Crystal  Symmetry  Case  experiment  Method  Remark  Result
stannite HgCu2SiTe4  I-42m  sulfur on the tellurium site, 1 in 16  -  hybrid DFT (HSE06)  -  theoretical widest band gap in the vicinity of the Fermi level 0.804 eV; theoretical occupied-unoccupied gap 0.804 eV
TiMnSc2O6  R3  bismuth on the titanium site, 1 in 4  -  hybrid DFT (HSE06)  -  theoretical widest band gap in the vicinity of the Fermi level 2.005 eV; theoretical occupied-unoccupied gap 1.451 eV; cell spin magnetic moment 19 μ_B; largest local spin magnetic moment μ_spin 4.307 μ_B
Cd2HgZnTe4  Pm  Bi substituting for Hg, 1 in 4  -  WC  -  theoretical widest band gap in the vicinity of the Fermi level 0.640 eV; theoretical occupied-unoccupied gap 0.000 eV
ordered Mg0.25Cd0.625Hg0.125Te  Cm  neutral tellurium-site vacancy (site 4 of 6), 32-atom cell  -  BLYP  -  theoretical widest band gap in the vicinity of the Fermi level 0.699 eV; theoretical occupied-unoccupied gap 0.699 eV
SnHgAg2S2Se2  C2  -  -  GW (G₀W₀@HSE06)  -  theoretical widest band gap in the vicinity of the Fermi level 0.665 eV; theoretical occupied-unoccupied gap 0.665 eV
ordered Mg0.2Cd0.4Hg0.4Te  Cm  neutral mercury-site vacancy (site 1 of 2), 30-atom cell  -  hybrid DFT (HSE06)  doubtful: the run may have ended in a false, metastable or unconverged electronic or spin state  theoretical widest band gap in the vicinity of the Fermi level 1.275 eV; theoretical occupied-unoccupied gap 0.000 eV
Ni2Sc2O7  Fd-3m  palladium on the nickel site, 1 in 8  -  hybrid DFT (HSE06)  -  theoretical widest band gap in the vicinity of the Fermi level 2.114 eV; theoretical occupied-unoccupied gap 2.114 eV
β-GaCuO2  -  aluminum on the gallium site, 25% Al  GaCuO2 (Pna21): optical gap = 1.47 eV (at an unstated temperature, by diffuse reflectance, on a powder)  MS0  -  theoretical widest band gap in the vicinity of the Fermi level 0.302 eV; theoretical occupied-unoccupied gap 0.302 eV